Computed values

In experiments on unstrained CaF2 (fluorite type, Fm-3m), a = 5.463 Å. In experiments on unstrained CaF2 (fluorite, Fm-3m), the density is 3.2 g/cm³ (colorless). DFT (PBEsol) predicts that fluorite CaF2 (ε_biax = -1% in the (111) plane) has an a-axis lattice constant of 5.409 angstrom, a calculated density of 3.278 g/cm3, an avg. NN distance r_NN of 2.335 angstrom, a minimum distance from Ca to its nearest neighbors of 2.335 angstrom, a maximum distance from Ca to its first-shell neighbors of 2.365 angstrom and a strain component in the direction normal to (111) of 1.004 %.
In the lab, Lu (P63/mmc) shows a C44 of 26.8 GPa (single crystal), a Poisson's ratio of 0.261 (hcp, 300 K), a longitudinal speed of sound of 2.765 km/s (293 K), a transverse speed of sound of 1.574 km/s (293 K) and a Debye temperature of 185 K (hcp). PET-MAD-S 1.6 (machine-learned potential) gives Lu (P63/mmc) an elastic tensor component C44 of 20.13 GPa, a Poisson's ratio from the Hill-averaged bulk and shear moduli of 0.294, a longitudinal sound velocity v_l (polycrystalline) of 2.583 km s⁻¹, a v_t (polycrystal) of 1.395 km s⁻¹ and an elastic-constant Debye temperature T_D of 152.5 K.
GFN1-xTB (tight binding) predicts that the gallium phosphide GaP (ε_biax = -0.8% in the (001) plane) has a strain energy per atom of 0.966 meV/atom and an average in-plane normal stress (+ tensile, − compressive) of -0.873 GPa.
DFT (PBE) gives orthorhombic osmium antimonide OsSb2 (Pnnm) a harmonic average of the effective mass of holes over crystal directions of 0.447 mₑ.
DFT-LDA predicts that CrB-type BNi (pressure: 3 GPa) has a mean density of states in a window of roughly ±0.2 eV centred on E_F of 0.270 states/eV per atom and a Fermi velocity averaged over the Fermi surface of 4.944 10⁵ m/s.
DFT (PBEsol) predicts that tetragonal ordered InAs0.75Sb0.25 (I-42m) has an elastic tensor component C44 of 32.73 GPa, a Poisson's ratio from the Hill-averaged bulk and shear moduli of 0.295, a hardness (Vickers, empirical estimate) of 3.718 GPa, a longitudinal sound velocity v_l (polycrystalline) of 3.883 km s⁻¹, a v_t (polycrystal) of 2.093 km s⁻¹ and an elastic-constant Debye temperature T_D of 224.5 K.
Measurements on unstrained ZnTe (F-43m) find a hole mobility of 74 cm²/(V s) (295 K, Hall mobility, Hall effect and current-voltage measurements). Measurements on unstrained ZnTe (zincblende, F-43m) find an electron mobility of 340 cm²/(V s) (300 K, intrinsic). PBEsol on HSE06 bands + spin-orbit coupling predicts that ZnTe (F-43m) (-2.4% biaxial strain in the (001) plane) has an orientation-averaged electron mobility at 300 K of 1497 cm²/(V s), an average electron mobility in the strained plane at 300 K of 1499 cm²/(V s), a mobility of electrons along the normal to the strained plane at T = 300 K of 1492 cm²/(V s), a hole mobility μ_h at 300 K (averaged over directions) of 318.3 cm²/(V s), an average μ_h in the strain plane at 300 K of 363.6 cm²/(V s) and a hole mobility perpendicular to the strained plane at 300 K of 227.5 cm²/(V s).
vdW-DF-C09 predicts that rhombohedral Al2NP (R3m) has a lowest optical-branch frequency at the BZ center (negative for an imaginary mode) of 147.2 cm-1.
DFT (PBEsol) predicts that LiNbO2 (P63/mmc) (+1.5% biaxial strain in the (0001) plane, other dimensions held) has an avg. NN distance r_NN of 2.133 angstrom, a minimum distance from Nb to its nearest neighbors of 2.139 angstrom and a maximum distance from Nb to its first-shell neighbors of 2.139 angstrom.
DFT (PBEsol) predicts that layered LiO2Rh (ε_biax = -3% in the (0001) plane) has an average volume per atom of 9.0 Å3/atom.
When OSr (Fm-3m) is measured, the shear modulus is 58.69 GPa (rock salt, single crystal, 298 K, Hill average from single-crystal constants, ultrasonic pulse), the Young's modulus is 146.9 GPa (240 K, Hill average of single-crystal elastic constants), the C11 is 160.1 GPa (rock salt, single crystal), the C12 is 43.5 GPa (rock salt, single crystal), the C44 is 55.6 GPa (298 K) and the Poisson's ratio is 0.212 (300 K, Hill average of single-crystal elastic constants). PBE+D3(BJ) predicts that NaCl-type OSr has a VRH shear modulus G of 58.90 GPa, an E_VRH of 145.1 GPa, an elastic tensor component C11 of 180.3 GPa, an elastic tensor component C12 of 45.11 GPa, an elastic tensor component C44 of 53.73 GPa and a Poisson's ratio from the Hill-averaged bulk and shear moduli of 0.232.
In experiments on BP (F-43m), the electron mass is 0.67 m_e (zincblende, 300 K). PBE+D3(BJ) gives cubic BP an electron band mass of 0.30 mₑ.
DFT (PBEsol) predicts that 3R-CaSi2 (R-3m) (+2.4% uniaxial strain along [11-20], other dimensions held) (remark: doubtful: the k-mesh, or the interpolation on it, may be too coarse) has an electron-phonon coupling parameter of 0.174.
Experiment gives OsO2 (P42/mnm) a resistivity of 30.7 μΩ cm (295 K) and a resistivity of 15 μΩ cm (295 K). DFT (PBEsol) predicts that tetragonal osmium oxide OsO2 (P4_2/mnm) has a phonon contribution to the basal-plane electrical resistivity at 300 K of 28.94 micro-ohm cm, a phonon-limited electrical resistivity ρ_c at 300 K of 33.60 micro-ohm cm, an electron-phonon coupling parameter of 0.520 and a mean free path of electrons at 300 K of 6.682 nm.
DFT (PBEsol) gives tetragonal titanium ruthenium germanide TiRuGe (P4/nmm) an a-axis lattice constant of 3.945 angstrom, a c of 6.067 angstrom, a calculated density of 7.793 g/cm3 and an avg. NN distance r_NN of 2.580 angstrom.
DFT (r2SCAN) gives Ag (ε_biax = -1% in the (001) plane) a basal-plane ρλ of 8.463 10⁻¹⁶ Ω m², a bulk resistivity × MFP, c direction of 8.398 10⁻¹⁶ Ω m², a strain energy per atom of 0.500 meV/atom and an average in-plane normal stress (+ tensile, − compressive) of -0.589 GPa.
PET-OMAD-S (machine-learned potential) gives Na4Br3Cl (Pm-3m) a B_0 of 22 GPa.
Experimentally, unstrained BeTe (F-43m) has a refractive index of 2.65 (at 589 nm). DFT (PBEsol) predicts that B3 BeTe (ε_biax = +2.25% in the (001) plane) has a n_avg (long-wavelength limit, mean over directions) of 2.740 and a linear birefringence (e-ray index minus o-ray index) of -0.050.
DFT-LDA gives trigonal gallium indium phosphide GaIn2P3 (P3m1) an average volume per atom of 23.0 Å3/atom.
DFT (PBEsol) predicts that rhombohedral As2BGa (R3m) (remark: doubtful) has an orientation-averaged phonon thermal conductivity at 300 K of 42.22 W m⁻¹ K⁻¹, a lattice thermal conductivity κ_⊥ (normal to c) at 300 K of 44.63 W m⁻¹ K⁻¹ and a directionally averaged lattice thermal conductivity at 300 K without isotope scattering of 43.41 W m⁻¹ K⁻¹.
DFT (PBEsol) predicts that hexagonal lanthanum iridium boride LaIr3B2 (P6/mmm) (remark: doubtful) has a phonon contribution to the basal-plane electrical resistivity at 300 K of 61.59 micro-ohm cm, an electron-phonon coupling parameter of 0.840 and a mean free path of electrons at 300 K of 5.272 nm.
DFT (PBE) predicts that cubic Ba4OSe3 (Pm-3m) has a v_t (polycrystal) of 2.178 km s⁻¹ and an elastic-constant Debye temperature T_D of 222.5 K.
DFT (r2SCAN) predicts that cubic ordered Mg0.75Zn0.25O (Pm-3m) (ε_biax = -2% in the (001) plane) has a strain energy per atom of 9.107 meV/atom and an average in-plane normal stress (+ tensile, − compressive) of -7.665 GPa.
LDA (VWN)+SOC predicts that ScAg2Mg (Fm-3m) has a mean density of states in a window of roughly ±0.2 eV centred on E_F of 0.685 states/eV per atom and a Fermi velocity averaged over the Fermi surface of 4.938 10⁵ m/s.